First-principles data

Ca2YH7 (P-3m1) was studied in r2SCANh, where its mass per unit volume equals 2.48 g/cm3 and its ΔE vs. competing phases equals 112 meV per atom.

Within vdW-DF-cx, ilmenite CdTiO3 (R-3, rhombohedral) is found to have a formation energy from the elements of -2.4 eV atom⁻¹. Experiment gives it a formation enthalpy of -1231 kJ/mol, or -2.551 eV/atom (298 K, Barin's thermochemical tables).

Ra2BaUO6 (P1, triclinic) was studied in DFT (r2SCAN), where its B0 equals 75 GPa.

K2LiRhF6 (Fm-3m, cubic) was studied in the RPA on formation and cohesion (on PBEsol's orbitals), where its cohesive energy E_coh from ACFDT-RPA equals 3.76 eV atom⁻¹ and its formation energy in the random phase approximation equals -2.55 eV atom⁻¹.

Within hybrid DFT (HSE06), AlVO4 (I41md, tetragonal) is found to have a calculated Eg^dir of 2.09 eV.

Within DFT (r2SCAN), NaLaSn (Pnma, orthorhombic) is found to have a mass per unit volume of 4.98 g/cm3, a ΔE vs. competing phases of 59 meV per atom, a cohesive energy per atom of 3.37 eV atom⁻¹ and a total DOS at the Fermi energy of 0.04 per eV per atom.

Within PBE+U, TlNiF6 (P-1, triclinic) is found to have a maximum local moment m_max of 1.08 Bohr magnetons, a magnetic polarization J of 0.10 T and an energy change from FM to the most stable non-FM ordering of 1 meV per magnetic atom.

Li5Cu10Al2Si3 (I4/mmm, tetragonal) was studied in DFT (r2SCAN), where its formation energy from the elements equals -0.2 eV atom⁻¹.